- Pd₅In (P4/mmm, no. 123): r²SCAN+SOC theoretical band gap 0.00 eV
- Nb₅Mo₃ (Cmmm, no. 65): HSE06 hybrid DFT theoretical band gap 0.00 eV
- LuAlTa₂O₈ (Cmmm, no. 65): r²SCAN+rVV10 theoretical smallest direct gap 2.945 eV
- NiPd3Co4 (C222): DFT (PBEsol) (remark: without LO-TO splitting) top optical phonon 269 cm-1
- InAlSb₂ (Pmn2₁, no. 31): PET-OMAD-S (machine-learned potential) mean lattice thermal conductivity at 300 K 7.957 W/(m K), mean lattice thermal conductivity at 300 K with a single isotope of each element 8.002 W/(m K)
- ringwoodite (Mg₂SiO₄), under uniaxial strain of +3% in the [111] direction: GAM volume 9.8 Å³/atom; vs expt.: unstrained Mg2SiO4 (Fd-3m): volume = 9.36 Å³/atom (diffraction)
- In3GaSb4 (R-3m): HSE06 hybrid DFT theoretical band gap 0.00 eV
- Ge₂HfO₄ (P4₂/mbc, no. 135): DFT (PBEsol) shear modulus (Hill average) 22.35 GPa, Young's modulus (Hill average) 60.38 GPa, elastic constant C11 71.98 GPa, elastic constant C12 69.01 GPa, elastic constant C13 38.75 GPa
- CdIn₂SnO₆ (R3, no. 146), under uniaxial strain of +3% in the [11̄00] direction: r²SCAN+D3(BJ) volume 12.8 Å³/atom
- Li₄BaAs₂ (R3̄m, no. 166): SevenNet-0+D3(BJ) (machine-learned potential) (remark: without LO-TO splitting) top optical phonon 368 cm-1
- ScAg2Si2 (I4/mmm): r2SCAN meta-GGA lowest optical phonon at the zone centre (negative if imaginary) 75.76 cm⁻¹
- NaCl-type ZnS: r2SCAN meta-GGA highest zone-centre vibration of the computed cell 277.4 cm⁻¹
- Sr₃Lu₄O₉ (R3, no. 146): DFT (PBEsol) mean electron mass 0.39 m_e
- BaCaS₂ (R3̄m, no. 166), ε_biax = +1.6% in the (0001) plane: LAK volume 29.0 Å³/atom
- HfFe₅ (F4̄3m, no. 216): DFT-LDA (remark: doubtful: it includes the strain energy of another functional's geometry) energy of formation -0.10 eV/atom
- In₂Ge₂O₇ (C2/m, no. 12), constrained to the Y₂Ge₂O₇ lattice: r²SCAN+D3(BJ) static permittivity 12.8
- In₆BiSbTe₄ (C2/m, no. 12): OFR2 energy of formation -0.26 eV/atom
- V3Cu5 (Amm2): r²SCAN+D3(BJ) (remark: doubtful) net moment 0.42 μB/atom
- Sn₂Ge₃C (P3m1, no. 156): DFT (PBEsol) density of states within about 0.2 eV of the Fermi level 0.148 states/eV per atom, shear modulus (Hill average) 37.29 GPa, Young's modulus (Hill average) 94.84 GPa, elastic constant C11 118.2 GPa, elastic constant C12 46.46 GPa, elastic constant C13 35.84 GPa
- La2AgCu (Fm-3m): HSE06 hybrid DFT elastic constant C44 21.54 GPa, Poisson's ratio (Hill average) 0.330, longitudinal speed of sound in a polycrystal 3.328 km/s, transverse speed of sound in a polycrystal 1.678 km/s, elastic Debye temperature 187.1 K
- Na₅CuO₄ (C2/m, no. 12): r²SCAN+D3(BJ) lowest optical phonon at the zone centre (negative if imaginary) 125.7 cm⁻¹
- Ba3MgO4 (Pm-3m): MACE-MPA-0 (machine-learned potential) volume 19.7 Å³/atom
- Mo₂B₃ (Imm2, no. 44): DFT (PBEsol) density of states within about 0.2 eV of the Fermi level 0.326 states/eV per atom, shear modulus (Hill average) 218.1 GPa, Young's modulus (Hill average) 531.5 GPa, Drude plasma energy (mean over directions) 5.047 eV, resistivity times mean free path, ρλ (mean over directions) 10.83 10⁻¹⁶ Ω m², Poisson's ratio (Hill average) 0.219
- ZnAl₄Si (I4₁/amd, no. 141): BLYP (remark: doubtful: it includes the strain energy of another functional's geometry) energy of formation 0.04 eV/atom
- W₂NiAl₃ (R3̄m, no. 166): optB88-vdW density of states within about 0.4 eV of the Fermi level 0.384 states/eV per atom
- Zr₄FePd (P4/mmm, no. 123): DFT (PBEsol) bulk modulus 130 GPa
- TaTiC (Cm): HSE06 hybrid DFT theoretical band gap 0.00 eV
- A15 V3Sn (Pm-3n): r²SCAN+D3(BJ) density of states within about 0.4 eV of the Fermi level 1.259 states/eV per atom
- Sr₂AlNbO₆ (I4/m, no. 87): BEEF-vdW (remark: doubtful) bulk modulus 163 GPa
- CaCdZn₂Se₄ (Pmm2, no. 25): r2SCAN meta-GGA theoretical band gap 1.71 eV
- VRuNi₂ (P4/mmm, no. 123): HSE06 hybrid DFT volume 11.6 Å³/atom
- wurtzite CdS, under biaxial strain of +1.5% in the (112̄0) plane, other dimensions fixed: B3PW91 theoretical band gap 2.19 eV; vs expt.: unstrained CdS (P63mc): band gap = 2.5 eV